DFT results

[DFT-PBEsol] Br2OY2, neutral missing yttrium atom (13-fold site) in a sheet, supercell size: 20 atoms: calculated widest gap near the Fermi level = 1.808 eV, calculated gap between filled and empty levels = 0.000 eV
[DFT-PBEsol] MgO2Zn [P2/m, monoclinic]: calculated widest gap near the Fermi level = 2.079 eV, calculated gap between filled and empty levels = 2.079 eV [observed: MgO2Zn (alloy, P63mc): band gap = 4.5 eV (film)]
[DFT-HSE06] double perovskite GeLa2MgO6, indium atom occupying a magnesium lattice site, 1-in-4 replacement: calculated widest gap near the Fermi level = 5.177 eV, calculated gap between filled and empty levels = 0.000 eV
[DFT (LDA)] Al5GaP6 [P-4m2, tetragonal], germanium atom occupying an aluminum lattice site (site 3 of 3), 1-in-20 replacement: calculated widest gap near the Fermi level = 1.229 eV, calculated gap between filled and empty levels = 0.000 eV